{"formula": "mullite-type Fe4Bi2O9", "xc": "PBEsol", "remark": "not the ground state", "DOS within ~0.4 eV of EF [states/eV per atom]": 0.585, "spin polarization around the Fermi energy [%]": -61.49, "highest spin magnetic moment among all atomic sites [μB]": 3.445, "experimental value": "ordered moment 3.52 μB (single crystal, for Fe, 15 K, single-crystal neutron diffraction)"}
{"formula": "SrCaRuCuZn6", "sg": "Cm", "xc": "PET-OMat-S (machine-learned potential)", "E_form [eV atom⁻¹]": -0.14}
{"formula": "Rh2Ti2La", "sg": "I4/mmm", "case": "neutral Ti on the La site (Ti_{La}), 25-atom cell", "xc": "MGGAC", "remark": "doubtful: a missing or small moment may come from starting with too little spin, or none", "DOS within ~0.4 eV of EF [states/eV per atom]": 0.952}
{"formula": "K2Te3", "sg": "Pnma", "case": "substitutional Na on the K site (Na_{K}), 1 in 24", "xc": "r2SCAN", "substitution energy E_sub [eV]": 0.53}
{"formula": "Ga3Al4P6As", "sg": "R3m", "case": "neutral Al vacancy (site 4 of 4), 42-atom cell, from the pure elements", "xc": "r2SCAN", "defect formation energy [eV]": 5.41}
{"formula": "AlMn3Sc2", "sg": "R-3m", "xc": "r²SCAN+rVV10", "DOS within ~0.4 eV of EF [states/eV per atom]": 0.838}
{"formula": "C15 Cr2Ta", "xc": "TM", "DOS within ~0.4 eV of EF [states/eV per atom]": 1.034}
{"formula": "NiPt6Co2", "sg": "Fmmm", "case": "(010) surface plane, 5.6 Å film", "xc": "BEEF-vdW", "net spin moment [μB per atom]": 0.83}
{"formula": "monoclinic VNa3F6", "case": "substitutional Zr on the vanadium site (Zr_{V}), 1 in 4", "xc": "PBEsol", "substitution energy E_sub [eV]": -2.90}
{"formula": "NbW3S6Se2", "sg": "P-6m2", "case": "neutral Se-on-S antisite (site 1 of 3), 36-atom cell, from the pure elements", "xc": "HSE06", "remark": "doubtful: it includes the strain energy of another functional's geometry", "defect formation energy [eV]": 0.35}
{"formula": "Ti₅Sn₃", "sg": "P6₃/mcm, #193", "case": "K substitutional on Ti (15-fold site), 1 in 20", "xc": "r2SCAN", "substitution energy E_sub [eV]": 2.96}
{"formula": "Nb2ZrSi2C5", "sg": "P3m1", "case": "substitutional Ge on the C site (Ge_{C}) (next to 3 Nb and 1 Si), 1 in 20", "xc": "r2SCAN", "lattice constant a [Å]": 3.314, "lattice parameter c [Å]": 14.07, "average of the 4 shortest interatomic distances from the doping site [Å]": 2.454, "relative variation of the volume per atom [%]": 2.570}
{"formula": "ScAg2ZnF7", "sg": "Imm2", "case": "Cu substituting for Zn, 1 in 4", "xc": "TPSSh", "theoretical maximum bandgap in the neighbourhood of the Fermi energy [eV]": 2.618, "theoretical energy separation between the highest filled and lowest empty states [eV]": 2.618, "total spin moment per cell [μB]": 1, "highest spin magnetic moment among all atomic sites [μB]": 0.795}
{"formula": "Zn4Pt2La", "sg": "P42/mnm", "case": "(001) surface plane, 10.5 Å film", "xc": "HSE06", "theoretical energy gap [eV]": 0.00}
{"formula": "Al3Cu2CoZrHf2", "sg": "Amm2", "case": "(010) surface plane, 5.6 Å film", "xc": "HSE06", "DOS within ~0.2 eV of EF [states/eV per atom]": 0.459}
{"formula": "Ag2ThBa2Se5", "sg": "C2/m", "case": "(010) surface plane, 6.5 Å film", "xc": "HSE06", "mean nearest-neighbour (NN) spacing [Å]": 2.733, "height difference between the highest and lowest nuclei in the film [Å]": 5.328, "shortest nearest-neighbor distance [Å]": 2.520}
{"formula": "zircon-type VLuO4", "sg": "I41/amd", "case": "substitutional Ni on the vanadium site (Ni_{V}), 1 in 6", "xc": "r2SCAN", "total spin moment per cell [μB]": 3, "highest spin magnetic moment among all atomic sites [μB]": 1.465}
{"formula": "Al2MoW", "sg": "P4mm", "case": "neutral W-site vacancy (V_{W}), 32-atom cell, from the pure elements", "xc": "LDA", "remark": "doubtful: it includes the strain energy of another functional's geometry", "defect formation energy [eV]": 2.81}
{"formula": "RuLaBa2O6", "sg": "P-1", "case": "neutral La on the Ba site (La_{Ba}), 30-atom cell", "xc": "r2SCAN", "remark": "not the ground state", "total spin moment per cell [μB]": 8, "highest spin magnetic moment among all atomic sites [μB]": 1.665}
{"formula": "AlGa3In2P4Sb2", "sg": "Cm", "xc": "r2SCAN", "mean bond length at the In site for 4-fold coordination [Å]": 2.614, "mean bond length at the Ga site for 4-fold coordination [Å]": 2.473}
{"formula": "GaCoRuV", "sg": "F-43m", "case": "(110) surface plane, 6.2 Å film", "xc": "PBEsol+DMFT", "maximum long-time d-shell magnetic moment in the paramagnetic phase [μB]": 0.374, "largest instantaneous d-shell magnetic moment [μB]": 1.931, "effective mass enhancement": 1.457}
{"formula": "GaCu2Ca2", "sg": "C2/c", "case": "(100) surface plane, 13.7 Å film", "xc": "PBEsol", "DOS within ~0.2 eV of EF [states/eV per atom]": 0.531}
{"formula": "ZnAg2La", "sg": "R-3m", "case": "(11-20) surface plane, 9.1 Å film", "xc": "optPBE-vdW", "remark": "doubtful: it includes the strain energy of another functional's geometry", "specific surface energy [J m⁻²]": 0.91}
{"formula": "Y2OBr2", "sg": "C2/m", "case": "two-dimensional structure, 1 layer", "xc": "r2SCAN", "remark": "doubtful: it includes the strain energy of another functional's geometry", "E_form [eV atom⁻¹]": -2.57}